Simulation summary

AlN (F-43m), (110) surface, 13.8 Å film
functional: HSE06@PBE
calculated Eg^dir: 4.183 eV
observed: AlN (F-43m): smallest direct gap = 5.93 eV (film, spectroscopic ellipsometry)

(100)-oriented tetragonal KAlF4 surface (I-4m2), 18.3 Å thick layer
functional: DFT (PBE)
calculated Eg^dir: 6.113 eV

rhombohedral BiSbSe2Te (R-3m), atomically thin sheet, 2 monolayers
functional: PBE+D3(BJ)
calculated Eg^dir: 0.697 eV
observed: bulk BiSbSe2Te (tetradymite solid solution, R-3m): band gap = 0.3 eV (77 K, scanning tunneling spectroscopy)

PbI2 (P42/mnm), (001) surface, 7.1 Å film
functional: HSE06@PBE
calculated Eg^dir: 2.283 eV
observed: bulk PbI2 (P-3m1): band gap = 2.6 eV (300 K)